monoclinic Hf3ZrTi2N6 in C2/m, #12 / SevenNet-0 (machine-learned potential) / softest optical mode frequency at q = 0 (negative if unstable) 94.90 cm⁻¹
4H-zinc sulphide, under -1.5% of biaxial strain in the (0001) plane / PBEsol / lattice parameter a 3.730 Å / cell length c 12.52 Å [measured: unstrained ZnS (4H, P63mc): a = 3.814, c = 12.46 Å]
AlN (aluminum nitride), sheet / PET-OMat-S (machine-learned potential) / max. Γ phonon freq. (computed cell) 863.5 cm⁻¹
wolframite-type scandium tantalate / PBEsol / min. internuclear distance 1.897 Å
sellaite (magnesium fluoride), neutral vacancy on the Mg sublattice, 24-atom cell / PBE (remark: doubtful: the moment doesn't fit the electron count, so bands are partly filled on this k-mesh) / net μ_spin per cell 1.156 Bohr magnetons / maximum spin magnetic moment on a single atom 0.179 Bohr magnetons
GaTa4Se8 in F-43m / MACE-MPA-0 (machine-learned potential) / atomic volume 22.5 Å³/atom [measured: volume = 21.37 Å³/atom (293 K, diffraction)]
Pd in Fm-3m, (001) surface, 5.8 Å film / PBEsol / electronic density of states near the Fermi level (within about 0.2 eV) 2.238 states/eV per atom
Ti3Co2NiSi3 in Amm2 / PBEsol / E_f -0.85 eV atom⁻¹